Computed values

## ordered Sr<sub>0.75</sub>Ba<sub>0.25</sub>S (space group P4/mmm)
DFT-PBEsol results
theoretical smallest valence-to-conduction band gap at the same k-point: 2.132 eV

## CsBeAs (space group C2/m)
DD-RSH-CAM+SOC results
theoretical smallest valence-to-conduction band gap at the same k-point: 2.783 eV

## ordered Cs<sub>0.5</sub>K<sub>0.25</sub>Rb<sub>0.25</sub>CaSb (space group I4mm), ε_[100] = -0.5%, uniaxial
r2SCANh results
theoretical smallest valence-to-conduction band gap at the same k-point: 2.429 eV

## AlAs (space group P4<sub>2</sub>/mnm), ε_[110] = -3.6%, uniaxial
DFT-HSE06 results
theoretical smallest valence-to-conduction band gap at the same k-point: 1.857 eV
experiment: unstrained AlAs (zincblende, F-43m): smallest direct gap = 3.14 eV (300 K, transmission)

## Cs<sub>3</sub>TaS<sub>2</sub>Po<sub>2</sub> (space group Fmm2)
revM06 results
theoretical smallest valence-to-conduction band gap at the same k-point: 3.856 eV

## Ga<sub>2</sub>S<sub>3</sub> (space group Imm2), +1% equibiaxial strain in (001)
PBEsol+D3 results
theoretical smallest valence-to-conduction band gap at the same k-point: 1.423 eV
experiment: unstrained Ga2S3 (α, monoclinic, Cc): optical gap = 3.44 eV

## downeyite (SeO<sub>2</sub>), biaxially strained by -3% in the (001) plane, cell otherwise fixed
HISS results
theoretical smallest valence-to-conduction band gap at the same k-point: 6.021 eV

## ordered Ba<sub>0.75</sub>Ca<sub>0.25</sub>Se (space group P4/mmm), ε_[110] = -1.5%, uniaxial
DFT (LDA) results
theoretical smallest valence-to-conduction band gap at the same k-point: 1.710 eV

## NaYAs2O7 (space group C2), +2% uniaxial strain along [100]
DFT-HSE06 results
theoretical smallest valence-to-conduction band gap at the same k-point: 5.847 eV

## ordered Mg<sub>0.75</sub>Cd<sub>0.25</sub>O (space group C2/m)
HLE17 results
theoretical smallest valence-to-conduction band gap at the same k-point: 3.653 eV

## PbBi<sub>2</sub>HfO<sub>6</sub> (space group R3)
DFT-HSE06 results
theoretical smallest valence-to-conduction band gap at the same k-point: 3.599 eV

## Li<sub>3</sub>LaAs<sub>2</sub> (space group P-3m1)
DFT-HSE06 results
theoretical smallest valence-to-conduction band gap at the same k-point: 1.385 eV

## ordered Mg<sub>0.5</sub>Zn<sub>0.5</sub>S<sub>0.5</sub>Se<sub>0.5</sub> (space group R3m), -0.8% equibiaxial strain in (10-10)
DFT (LDA) results
theoretical smallest valence-to-conduction band gap at the same k-point: 1.991 eV

## PbTiSe3 (space group P4mm)
DFT-r2SCAN results
remark: doubtful: the gap is so narrow that the bands may be crossed or inverted
theoretical smallest valence-to-conduction band gap at the same k-point: 0.488 eV

## Na2CaHfTe4 (space group P2/m), at 6 GPa
revM11 results
theoretical smallest valence-to-conduction band gap at the same k-point: 4.910 eV

## Mg3HgS2Se2 (space group R3m)
DFT-PBEsol results
theoretical smallest valence-to-conduction band gap at the same k-point: 1.114 eV

## Ga3Al2N4P (space group Cm), +2% biaxial strain in the (010) plane
DFT-r2SCAN results
theoretical smallest valence-to-conduction band gap at the same k-point: 0.462 eV

## La<sub>2</sub>Zn<sub>2</sub>AsSbO<sub>2</sub> (space group P4mm)
AM05 results
remark: doubtful: the gap is so narrow that the bands may be crossed or inverted
theoretical smallest valence-to-conduction band gap at the same k-point: 0.113 eV

## ordered In<sub>0.2</sub>Al<sub>0.8</sub>P<sub>0.8</sub>As<sub>0.2</sub> (space group R3m), ε_[1-100] = +1%, uniaxial
TASK results
theoretical smallest valence-to-conduction band gap at the same k-point: 3.224 eV

## NaH<sub>3</sub>N<sub>3</sub>C<sub>3</sub>O<sub>3</sub>Cl (space group R3m), -2.25% equibiaxial strain in (0001)
DFT-HSE06 results
theoretical smallest valence-to-conduction band gap at the same k-point: 6.585 eV

## MgP<sub>2</sub> (space group Pna2<sub>1</sub>), keeping the HgP<sub>2</sub> lattice
DSH results
theoretical smallest valence-to-conduction band gap at the same k-point: 2.565 eV

## CsK<sub>2</sub>Br<sub>3</sub> (space group I4/mmm)
DD-r2SCANH results
theoretical smallest valence-to-conduction band gap at the same k-point: 7.455 eV

## Li2O (space group Fm-3m), +0.5% uniaxial strain along [001]
DFT-HSE06 results
theoretical smallest valence-to-conduction band gap at the same k-point: 7.018 eV

## Hg<sub>5</sub>Zn<sub>2</sub>Te<sub>7</sub> (space group I-4m2)
r2SCANh results
theoretical smallest valence-to-conduction band gap at the same k-point: 0.430 eV

## Cs<sub>3</sub>Br<sub>2</sub>Cl (space group Cmcm)
DFT-HSE06 results
theoretical smallest valence-to-conduction band gap at the same k-point: 5.499 eV

## Sr<sub>2</sub>SbSnP (space group P2<sub>1</sub>/m), keeping the Sr<sub>2</sub>SbSnAs lattice
GW (G0W0@r2SCAN) results
theoretical smallest valence-to-conduction band gap at the same k-point: 1.354 eV

## Al3PAsSb (space group P3m1), +2.4% biaxial strain in the (11-20) plane
DFT-HSE06 results
theoretical smallest valence-to-conduction band gap at the same k-point: 1.020 eV

## ordered Ga<sub>0.25</sub>Al<sub>0.75</sub>As<sub>0.5</sub>Sb<sub>0.5</sub> (space group P3m1), sheared by +1.12% between the [0001] and [11-20] axes
DFT-HSE06 results
theoretical smallest valence-to-conduction band gap at the same k-point: 0.418 eV
elastic strain energy: 0.313 meV per atom
shear component of the stress tensor: 0.344 GPa

## Mg2Zn2SeTe3 (space group Cm)
DFT-HSE06 results
theoretical smallest valence-to-conduction band gap at the same k-point: 2.231 eV

## ordered Hf<sub>0.5</sub>Zr<sub>0.5</sub>RhP (space group R3m)
DFT (LDA) results
theoretical smallest valence-to-conduction band gap at the same k-point: 1.541 eV

## ordered Cd<sub>0.5</sub>Zn<sub>0.5</sub>Se (space group P-4m2), biaxially strained by +2% in the (001) plane, cell otherwise fixed
DFT-PBEsol results
theoretical smallest valence-to-conduction band gap at the same k-point: 0.622 eV
experiment: unstrained Cd0.5Zn0.5Se (alloy, F-43m): band gap = 2.1 eV (experimental value quoted from Adachi's 2009 compilation)

## Ga4AlBN6 (space group R3), at 4 GPa
DFT-PBEsol results
theoretical smallest valence-to-conduction band gap at the same k-point: 2.804 eV